rhombohedral Y6TeO12 in R-3 by MACE-MPA-0 (machine-learned potential) => cell volume per atom 14.0 Å³/atom
SnSi5C6 in P3m1, at 6 GPa by HSE06@PBE => calculated direct gap Eg,dir 3.320 eV
c-BP, uniaxial strain ε = -1.5% along [111] by HSE06@PBE => calculated direct gap Eg,dir 4.144 eV; vs measured: BP (F-43m): smallest direct gap 4.25 eV (film, photo- and electroreflectance)
ZnO in F-43m by PET-MAD-S 1.6 (machine-learned potential) => cell volume per atom 11.8 Å³/atom; vs measured: ZnO (P63mc): volume 11.90 Å³/atom (298 K, diffraction)